Calculated properties

MACE-MPA-0 (machine-learned potential) gives PbHgSSe (space group Pmm2, no. 25) a formation energy of -0.27 eV per atom. MACE-MPA-0 (machine-learned potential) predicts that HfTiMoN3 (space group I4mm) has a lowest optical phonon at the zone centre (negative if imaginary) of 91.41 cm⁻¹. Stillinger-Weber (force field) gives Hg4SeTe2S (space group Pm, no. 6) (Pm ordering, 62% unlike pairs) an energy relative to the Pm order with 46% unlike pairs of 1.564 meV/atom. DFT-PBEsol predicts that WO3 (space group Ama2, no. 40) (fixed CrO3 cell) has a theoretical band gap of 2.69 eV. Experiment gives WO3 (P21/c) a band gap of 2.7 eV (n-type). DFT-PBE gives PbLa2Cu2O6 (space group I4/mmm, no. 139) a density of states within about 0.4 eV of the Fermi level of 0.204 states/eV per atom. MACE-MPA-0 (machine-learned potential) gives cerussite (PbCO3) (space group Pnma) (-1% biaxial strain in the (001) plane) a volume of 14.2 Å³ per atom. Experiment gives unstrained PbCO3 (Pnma) a volume of 13.50 Å³/atom (diffraction). DFT-PBE predicts that CoNiSi4 (space group C2/m, no. 12) (-1.5% (010) biaxial strain) has a volume of 12.7 Å³ per atom. CHGNet 0.3.0 (machine-learned potential) gives güggenite (MgCu2O3) (-1.5% (001) biaxial strain) an energy relative to the unstrained cell of 2.469 meV/atom and a mean in-plane stress, positive in tension of -2.531 GPa. DFT-PBE predicts that AlB2-type YB2 (uniaxially strained by -0.75% along [1-100]) has a density of states within about 0.2 eV of the Fermi level of 0.319 states/eV per atom and a mean Fermi velocity of 6.125 10⁵ m/s. DFT-PBEsol predicts that MgSc2O4 (space group Fd-3m, no. 227) has a formation energy of -3.37 eV per atom. DFT-PBE predicts that SnPtS4 (space group C2/m, no. 12) (remark: doubtful: it includes the strain energy of another functional's geometry) has a formation energy of -0.37 eV per atom. MACE-MPA-0 (machine-learned potential) predicts that CoCuAl4O8 (space group F-43m) (remark: without LO-TO splitting) has a highest zone-center phonon frequency of 711 cm⁻¹. MACE-MPA-0 (machine-learned potential) gives SnGe (space group R3m, no. 160) (+3% (0001) biaxial strain) an energy relative to the unstrained cell of 11.65 meV/atom and a mean in-plane stress, positive in tension of 2.018 GPa. DFT-PBE predicts that SnGe8Si (space group Cm, no. 8) has a volume of 24.8 Å³ per atom. DFT-PBEsol gives MgCdZn2S4 (space group P3m1) (-1% biaxial strain in the (0001) plane) a static dielectric constant of 8.6. DFT-r2SCAN predicts that In3GaAlP5 (space group R3m) has a formation energy of -0.44 eV per atom. PBE+D3 predicts that Al4P2AsSb (space group Pmm2, no. 25) (uniaxially strained by -1% along [010]) has a volume of 23.2 Å³ per atom. optB86b-vdW predicts that TaMoSe3S (space group P3m1, no. 156) has a density of states at the Fermi level of 0.523 states/eV per atom. DFT-PBEsol predicts that Co3S4 (space group Fd-3m) (+1.5% biaxial strain in the (110) plane, other dimensions held) has a density of states within about 0.4 eV of the Fermi level of 0.714 states/eV per atom. DFT-PBE predicts that YSc2N3 (space group P-3m1, no. 164) has a lowest optical phonon at the zone centre (negative if imaginary) of 143.8 cm⁻¹. MACE-MPA-0 (machine-learned potential) predicts that LaYAl2O6 (space group P4/mmm) (+3% biaxial strain in the (001) plane) has a volume of 11.1 Å³ per atom. DFT-PBEsol gives AlBAsSb (space group R3m, no. 160) a volume of 20.5 Å³ per atom. DFT-PBEsol predicts that LuAlO3 (space group R3c, no. 161) has a theoretical band gap of 5.28 eV. EAM (force field) predicts that TiMoCoAl (space group Pmmm, no. 47) (-1.5% (010) biaxial strain) (remark: doubtful: it relaxed to a cell whose proportions differ from the given one's by over 8%) has a volume of 15.3 Å³ per atom. DFT-r2SCAN gives Pb2HfRuO6 (space group P4/mmm, no. 123) a net magnetic moment of 0.20 μB per atom. DFT-r2SCAN predicts that CuBiF4 (space group R-3m, no. 166) (at 5 GPa) (remark: doubtful) has a hole mass (harmonic mean over directions) of 5.904 m_e. DFT-r2SCAN gives LiAuB2C2 (space group P-3m1) a density of states within about 0.2 eV of the Fermi level of 0.237 states/eV per atom. DFT-PBE gives orthorhombic Ag3Sn (+0.75% (001) biaxial strain) a longest distance from Sn to its first shell of neighbours of 3.067 Å and a strain normal to the (001) plane of -0.898 %. PET-MAD-S 1.6 (machine-learned potential) predicts that HfNbCN (space group P4/mmm, no. 123) has a volume of 11.5 Å³ per atom. DFT-r2SCAN gives CoAl3 (space group Pm-3m, no. 221) (uniaxially strained by +3% along [111]) a volume of 13.5 Å³ per atom. DFT-r2SCAN predicts that SnPbSi (space group P3m1, no. 156) has a density of states within about 0.4 eV of the Fermi level of 0.248 states/eV per atom. rVV10 predicts that CdHg2 (space group P6/mmm) has a density of states within about 0.2 eV of the Fermi level of 0.325 states/eV per atom.